DFT results

We ran r²SCAN, from the elastic constants on MnP-type PtGe and found that its v_L (polycrystal) is 4.25 km s⁻¹, its S-wave velocity V_S of the polycrystalline aggregate is 2.15 km s⁻¹ and its Θ_D (elastic) is 282 K. Experiment gives it a Debye temperature of 274 K (orthorhombic MnP-type, ceramic, calorimetric, low-temperature specific heat fit below 6 K).
When the (021) surface of MgSnO3 (Cmcm) is calculated with r²SCAN, the surface energy γ is 1.3 J/m^2.
When RbNi2Al9 (P6/mmm) is calculated with r²SCAN, the calculated density is 3.46 g cm⁻³, the energy relative to competing phases is -19 meV/atom, the cohesive energy per atom is 3.83 eV/atom and the DOS at E_F is 0.23 per eV per atom.
We ran r²SCAN on O3-NaScO2 and found that its calculated energy gap is 4.6 eV.